Simulation summary

Compound, Symmetry, System, Functional, Remark, Result, measured
Tl2PbMo2O8, R-3m, -, MACE-MPA-0 (machine-learned potential), -, average volume per atom 19.0 Å³ per atom, -
ordered Hf₀.₂₅Ti₀.₇₅Se₂, No. 12, +1.5% biaxial strain parallel to (001), r2SCAN, -, distance from selenium to the furthest atom in its first coordination sphere 2.691 Å; (001) out-of-plane strain -1.034 %, -
NiCo6In, P4/mmm, -, PBEsol, without LO-TO splitting, maximum zone-center phonon frequency (no LO-TO splitting) 273 1/cm, -
KBaAs, F-43m, -, CAM-B3LYP, without LO-TO splitting, maximum zone-center phonon frequency (no LO-TO splitting) 131 1/cm, -
Mn₆Bi₂P, No. 189, -, PBEsol, doubtful: it relaxed to a cell whose proportions differ from the given one's by over 8%, average volume per atom 15.1 Å³ per atom, -
ZrGeO₄ (zirconium germanate), No. 47, -, r2SCAN, -, "ρ_calc 5.592 g cm⁻³; ⟨dNN⟩ 1.968 Å; a-axis length 3.078 Å; lattice constant b 6.603 Å; cell length c 6.658 Å; ⟨dNN⟩ (Ge site, 6-fold coordination) 1.974 Å", -
Y₂CuAgO₄, No. 187, -, LDA, -, effective mass of electrons 0.77 m_e, -
HfTi2N3, P21/m, -, r2SCAN, -, mean density of states in a window of roughly ±0.4 eV centred on EF 0.385 states/eV per atom; GH 180.0 GPa; E_VRH 443.9 GPa; VRH Poisson's ratio 0.233; longitudinal sound velocity vl (polycrystalline) 7.785 km/s; aggregate shear-wave velocity VS 4.595 km/s, -
Mn₅CoIn₆, No. 71, -, SevenNet-0 (machine-learned potential), -, incompressibility 61 GPa, -
UFe4Al, F-43m, -, MACE-MPA-0 (machine-learned potential), without LO-TO splitting, maximum zone-center phonon frequency (no LO-TO splitting) 296 1/cm, -
Pt, Fm-3m, -, PBEsol, doubtful, incompressibility 290 GPa, bulk modulus = 278 GPa
MgCd3O4, Pmmm, -1.5% biaxial strain in the (001) plane, HSE12s, -, computed smallest direct gap 1.781 eV, -